Calculated properties

Task: estimate the PET-OMAD-S (machine-learned potential) result for hexagonal ordered Ge$_{1.5}$Sn$_{1.5}$N$_4$ (space group P$\bar{6}$, no. 174).
Answer: C$_{44}$ 47.84 GPa, Hill-averaged Poisson ratio 0.241, empirically predicted hardness H$_V$ 7.674 GPa, speed of sound (longitudinal, polycrystalline) 5.077 km/s, aggregate shear-wave velocity V$_S$ 2.967 km/s and Debye temperature (elastic) 405.5 K

Q: What does PBE give for cubic TiO$_2$ (space group Fd$\bar{3}$m, no. 227)?
A: The ⟨ε$_∞$⟩ is 3.224, the direction-averaged n(0) is 1.796 and the double refraction (n$_e$ − n$_o$) is 0.000.
Experiment gives TiO2 (P42/mnm) an electronic permittivity of 6.34 (average over crystal directions). Experiment gives TiO2 (phase not stated) a refractive index of 2.9 (at 488 nm, 298 K). Experiment gives TiO2 (rutile, P42/mnm) a size of the birefringence of 0.287 (visible).

Task: estimate the PBE0@PBE result for Sb2SSeTe (space group R3m, rhombohedral) (+1.5% biaxial (0001) strain at constant perpendicular cell length).
Answer: calculated band-gap energy 1.13 eV

Task: estimate the PBE result for rhombohedral Ti$_6$HfC$_7$ (space group R$\bar{3}$m, no. 166).
Answer: mean density of states in a window of roughly ±0.4 eV centred on E$_F$ 0.165 states/eV per atom

Q: What does LDA give for tetragonal Ir$_2$YSi$_2$ (space group I4/mmm, no. 139) (under 3 GPa pressure)?
A: The mean density of states in a window of roughly ±0.2 eV centred on E$_F$ is 0.339 states/eV per atom.

Task: estimate the PBE result for CsCl-type LaHg (space group Pm-3m).
Answer: formation energy per atom -0.51 eV atom⁻¹

Task: estimate the GFN1-xTB (tight binding) result for β-Si$_3$N$_4$ (space group P6$_3$/m, no. 176) (under biaxial strain of -1% in the (10$\bar{1}$0) plane).
Answer: CBM effective mass 1.22 m_0
As measured, Si3N4 (amorphous) has an electron mass of 0.5 m_e (film, approximate value).

Task: estimate the PBEsol+SOC result for B1 MgO.
Answer: CBM effective mass 0.34 m_0